First-principles data

PBEsol run on orthorhombic CaAg in Cmcm finished: unit-cell parameter a = 4.0083 Å, lattice parameter b = 11.1728 Å, unit-cell parameter c = 4.610 Å [experimental value: a = 4.052, b = 11.447, c = 4.644 Å (single crystal, single-crystal X-ray diffraction, on the paper's own axes)]
RPBE//r²SCAN+rVV10 run on SiO2(101) surface (α-cristobalite) bearing 4.9 OH/nm² as single silanols, reaction O-H* + HfCp(NMe2)3 → O-Hf(NMe2)3* + CpH (first ligand exchange), 1.63 nm² cell (remark: not checked against measurements; other bonds change too) finished: reaction energy from separated reactants to separated products = -1.12 eV, reaction energy ΔE, separated reactants → adsorbed products (before desorption) = 0.01 eV
a collision-limit estimate on ωB97M(2)//PBE0-D3(BJ) run on the gas-phase reaction RuCp(dmpd) → Ru(dmpd) + Cp, dmpd: 2,4-dimethylpentadienyl (remark: not checked against measurements; far from the other functionals) finished: maximum possible log10 k∞ at 200 °C, k∞ in s⁻¹ = -42.1, maximum possible log10 k∞ at 300 °C, k∞ in s⁻¹ = -31.0, maximum possible log10 k∞ at 400 °C, k∞ in s⁻¹ = -23.2
r2SCAN run on an O vacancy holding one H in amorphous In-Ga-Zn oxide (In:Ga:Zn = 10:1:1), mean over sites (remark: a learned potential made the glass; not checked against measurements) finished: H incorporation energy per atom in the vacancy, referenced to H2 gas, charge 0 when empty and +1 when filled, Fermi level at the CBM (negative is favorable) = -0.71 eV, H incorporation energy per atom in the vacancy, referenced to H2 gas, charge +2 when empty and +1 when filled, Fermi level at the CBM (negative is favorable) = 0.10 eV
optB88-vdW//r²SCAN+rVV10 run on amorphous Si3N4 with 4.3 NH2 and 4.3 NH per nm², reaction N-H* + Ru(tmm)(CO)3 → N-Ru(CO)3(tmm·H)* (Ru(tmm)(CO)3 = tricarbonyl(trimethylenemethane)ruthenium) at a full inhibitor layer of butylamine (bound by BuNH2 → C4H11N*; 1.7 per nm²), 1.16 nm² cell (remark: not checked against measurements; a higher saddle may lie on the way; an unconfirmed saddle; its edge-sharing tetrahedra may be unusually reactive; one patch of a glass that a learned potential made; the slab has a lower form) finished: ΔETS (vs. separated reactants) = 0.26 eV, reaction barrier from the adsorbed state = 1.24 eV, change in transition-state energy due to the inhibitor (inhibited − uninhibited, most favorable site on each) = 0.13 eV
r2SCAN run on amorphous 1:1:2 indium-gallium-zinc oxide, O atom (bonded to 4 Zn; 3.32 Å from the defect) at interstitial H (charge -1; as a hydroxyl; nearest metals Ga at 2.3 Å, Zn at 2.4 Å, Zn at 2.5 Å, Zn at 2.5 Å and In at 3.1 Å) (remark: such values missed their lab check; a learned potential made the glass; it may ionize in a larger cell; metals trap two of the electrons, and in HSE06 such forms are almost never as stable as charge +1; the sign means little, as η is near 1) finished: nuclear quadrupole coupling constant C_Q of ¹⁷O = 2.23 MHz, asymmetry ηQ of the quadrupole coupling tensor = 0.93
transition-state theory on optB88-vdW//r²SCAN+rVV10 run on clean Ru(0001) surface, (benzene)(1,3-cyclohexadiene)ruthenium adsorbed on a full inhibitor layer of butanethiol (bound by BuSH → C4H9S* + ½ H2; 5.7 per nm²), 1.57 nm² cell (remark: not checked against measurements; with estimated vibrations) finished: log10(k_des/s⁻¹) for molecular desorption at 150 °C = 11.0, log10(k_des/s⁻¹) for molecular desorption at 250 °C = 12.4
RPBE run on rock-salt TiN, point defect Cl_{N} (remark: not checked against measurements) finished: defect relaxation volume = 12.9 Å³, slope of the defect formation energy versus biaxial strain in the (001) plane (tensile positive) = -325 meV/%, slope of defect formation energy vs. axial tensile strain, uniaxial stress in the [100] direction = -132 meV/%
ωB97M-V//ωB97X-D3(BJ) run on gaseous MoCl3(OiPr)⁺, cation of: trichloro(isopropoxo)molybdenum finished: multiplicity of the electronic ground state = 2
HSE06 ΔSCF on r²SCAN geometries run on zincite (ZnO), N_{O}–Si_{Zn} center, charge +1, atom: Si with 1 N at 1.69 Å and 3 O at 1.69 Å, part of the defect (remark: such values missed their lab check; the frozen core may make Si's shifts 10 to 20% too large) finished: ΔEB(Si 2p) relative to Si_Zn (q = +2) = -1.15 eV
HSE06 run on zinc-blende AlAs in F-43m, point defect Ru_{Al}, charge +1 finished: isotropic on-site force constant of Ru = 16.3 eV/Å²
HSE06 run on h-BN in P6_3/mmc, point defect Zn_{i} (remark: a lower state may be missing; this method missed its lab check on levels) finished: emission linewidth at 300 K for hole capture by the 0 charge state = 0.56 eV
PBEsol ΔSCF on r²SCAN+rVV10 geometries run on 0.5 ML O(3-fold hollow)/Mo(110)-(2×1), surface Mo atom (bonded to O and 10 Mo, and to O and C of the adsorbate; 1.1 Å below the adsorbate-free surface's top heavy atom) beside reacted tricarbonyl(2,3-dimethylbutadiene)ruthenium (split into C8H10O2Ru (on Mo and O) and CO (on Mo)), coverage 0.89 per nm² (remark: its lab check passed, but had no case like this; other products may be lower) finished: Mo 3d5/2 XPS peak position on a Fermi-referenced binding-energy scale calibrated with one measured line = 228.19 eV, Mo 3d5/2 core-level shift with respect to the substrate line = 0.29 eV
PBEsol on r²SCAN geometries run on InAs in F-43m, slip by 1/2[1-10] on (111), in the glide set (remark: not checked against measurements) finished: unstable stacking fault energy γ_usf with relaxation only normal to the slip plane = 2672 mJ/m²
scalar-relativistic LDA run on free pair of neutral rubidium and hafnium atoms, lowest electronic state found, spin-unrestricted (remark: unlike r2SCAN's) finished: Nα − Nβ at R = 0.5 Å = 1
r2SCAN run on amorphous 2:1:2 indium-gallium-zinc oxide, O atom (bonded to 2 In and 2 Zn; 3.55 Å from the defect) at an O vacancy holding one H (charge +1; as H on metal; the missing O was bonded to 3 In and 1 Ga; nearest metals Ga at 1.8 Å, In at 2.4 Å, In at 2.5 Å, In at 2.5 Å and Ga at 3.6 Å) (remark: such values missed their lab check; a learned potential made the glass) finished: nuclear quadrupole coupling constant C_Q of ¹⁷O = 1.98 MHz, asymmetry ηQ of the quadrupole coupling tensor = 0.86